Simulation summary

crystal & symmetry & case & theory & calculated energy band gap [eV] & measured \\
\hline
rock-salt potassium fluoride & - & - & GW (G0W0 from LDA) & 10.20 & band gap 10.5 eV \\
rubidium aluminate & Fd-3m & cell parameters taken from CsAlO$_{2}$ & HSE06@PBE & 4.96 & - \\
NbN & I41md & - & HSEsol & 0.88 & NbN (δ, cubic, Fm-3m): band gap 0 eV (a metal, no gap) \\
Al$_{2}$YLuO$_{6}$ & P4/mmm & - & HSE06 & 4.48 & - \\
beta-Si3N4 & P63/m & at 15 GPa & r2SCAN & 5.18 & Si3N4 (amorphous) at ambient pressure: band gap 5.0 eV (approximate value) \\
germanium dioxide & P6$_{4}$22 & - & HSE06@PBE & 5.19 & GeO2 (rutile, P42/mnm): band gap 4.68 eV (10 K, optical absorption) \\
Sr2CaMoO6 & Fm-3m & at 6 GPa & HSE06 & 3.49 & Sr2CaMoO6 (P21/c) at ambient pressure: optical gap 2.7 eV (at room temperature, from the onset of optical absorption) \\
BN & P-6m2 & +3% biaxial strain in the (0001) plane & optB88-vdW & 4.05 & unstrained BN (P-6m2): optical gap 6.04 eV (deep-UV cryogenic micro-photoluminescence of the exciton) \\